First-principles data

compound  space group  method  result  experiment
C$_{6}$I$_{6}$  P2$_{1}$/c  HSE06+D3  length of lattice vector a 8.964 Å; length of lattice vector b 4.472 Å; unit cell dimension c 18.02 Å; theoretical density 4.272 g/cm^3; mean NN distance 1.746 Å; ∠(a, c) of the conventional cell 116.2 degrees  a = 8.87, b = 4.29 Å (on the paper's own axes)
CoNi$_{4}$Pt$_{3}$  P4/mmm  r²SCAN  length of lattice vector a 2.685 Å; unit cell dimension c 13.93 Å; theoretical density 14.53 g/cm^3; mean NN distance 2.549 Å  -